When cubic GaKCs2F6 in Fm-3m (at the lattice parameters of Rb2KGaF6) is calculated with HSE06 hybrid DFT, the calculated E_gap is 8.89 eV.
We ran r2SCAN+SOC on orthorhombic In3TlBr4 in Cmmm and found that its calculated E_gap is 1.34 eV.
When trigonal Al4Ga4TeSe7 in P3m1 (uniaxial strain ∥ [11-20]: -2%) is calculated with rVV10, the calculated E_gap is 0.48 eV.
We ran WC on orthorhombic CuPtMoTi in Pmmm and found that its calculated E_gap is 0.00 eV.
When BaZnO2 in R-3m is calculated with r2SCAN+D4, the calculated E_gap is 2.78 eV.
We ran HSE06 hybrid DFT on tetragonal InPtTi2 in P4/mmm and found that its calculated E_gap is 0.00 eV.
When tetragonal ZrTa2Mg in P4mm (at the lattice parameters of MgHf2Zr) is calculated with sX-LDA, the calculated E_gap is 0.00 eV.
When orthorhombic TiAuAgCs2S4 in C222 (at 0.5 GPa) is calculated with HSE06 hybrid DFT, the calculated E_gap is 2.16 eV.
We ran HSE06 hybrid DFT on monoclinic W2ScCuO8 in C2/c and found that its calculated E_gap is 2.27 eV.
When LiSrAs in P4/nmm is calculated with DFT-LDA, the calculated E_gap is 0.76 eV.
We ran r2SCAN+SOC on Ge3TaC in Pm-3m and found that its calculated E_gap is 0.00 eV.
We ran HISS+SOC on monoclinic strontium triarsenide (SrAs3) in C2/m (at the lattice parameters of BaAs3) (remark: doubtful) and found that its calculated E_gap is 0.40 eV.
When trigonal AlGa3SbAs3 in P3m1 is calculated with r2SCANh, the calculated E_gap is 0.45 eV.
When delafossite silver aluminium oxide in R-3m (+2.4% isotropic strain within the (10-10) plane) is calculated with HSE06 hybrid DFT, the calculated E_gap is 2.54 eV. In experiments on unstrained AgAlO2 (3-layer polytype, R-3m), the band gap is 3.2 eV (powder, diffuse reflectance).
When Ga2BN2P in Imm2 (+2% uniaxial strain along [001]) is calculated with GLLB-SC, the calculated E_gap is 1.95 eV.
We ran DFT (PBEsol) on orthorhombic bismuth orthophosphate (BiPO4) in Cmcm (at 4 GPa) and found that its calculated E_gap is 3.82 eV. Experimentally, BiPO4 (phase not stated) at ambient pressure has a band gap of 3.85 eV.
We ran DFT (PBEsol) on w-boron nitride in P63mc and found that its calculated E_gap is 4.95 eV. Experiment gives BN (hexagonal, P63/mmc) a band gap of 6.4 eV (approximate).
When tetragonal CdZn3Au2Pd6 in I4mm is calculated with DFT (PBEsol), the calculated E_gap is 0.00 eV.
When Na5PS in P4/mmm is calculated with r2SCAN meta-GGA, the calculated E_gap is 1.22 eV.
When tetragonal Na2RbSbO4 in I-42m is calculated with HSE06 hybrid DFT, the calculated E_gap is 4.48 eV.
We ran r2SCAN+rVV10 on AlNiCu2 in Pmm2 (on the lattice of IrNiCu2) and found that its calculated E_gap is 0.00 eV.
We ran DFT-LDA on tetragonal Al2PdHf in P4/mmm and found that its calculated E_gap is 0.00 eV.
When cubic GaIrRuTi in F-43m is calculated with r2SCAN meta-GGA (remark: doubtful: the gap is so narrow that the bands may be crossed or inverted), the calculated E_gap is 0.06 eV.
We ran HISS on CsCl-type RhIn in Pm-3m (+0.8% biaxial strain in the (110) plane) and found that its calculated E_gap is 0.00 eV.
We ran HSE06 hybrid DFT on Au3Cu in Pm-3m (+3.6% shear strain between [110] and [001]) and found that its calculated E_gap is 0.00 eV. In experiments on unstrained Au3Cu (ordered L1_2, Pm-3m), the band gap is 0 eV (metallic, no gap).
When trigonal HgKCsF6 in P3m1 is calculated with HSE06 hybrid DFT, the calculated E_gap is 0.00 eV.
We ran PBE0 on tetragonal Be4HgS5 in I-4m2 (uniaxial strain ∥ [110]: -2%) and found that its calculated E_gap is 3.79 eV.
When trigonal V3NbCN3 in P3m1 (at the lattice parameters of NbW3CN3) is calculated with HSE06 hybrid DFT, the calculated E_gap is 0.00 eV.
When orthorhombic Cd4SSe2Te in Amm2 is calculated with LC-ωPBE, the calculated E_gap is 5.84 eV.
We ran HSE06 hybrid DFT on MgCdMo2N4 in P-3m1 (on the lattice of MgZnMo2N4) and found that its calculated E_gap is 1.05 eV.
When tetragonal FeYB in P4/nmm is calculated with HSE06 hybrid DFT (remark: doubtful: the cell isn't fully relaxed), the calculated E_gap is 0.00 eV.
We ran ωB97X on tetragonal TaScSr2O6 in P4/mmm and found that its calculated E_gap is 9.60 eV.